monoclinic Na3VF6: theory against experiment

Volume
- measured: 12.56 Å³/atom (diffraction)
- calculated, r2SCAN+U: 12.33 Å³/atom
- calculated, DFT (PBE): 13.12 Å³/atom

Density
- measured: 3.09 g/cm³ (cryolite, powder)
- calculated, DFT (PBE): 2.96 g/cm³
- calculated, r2SCAN+U: 3.15 g/cm³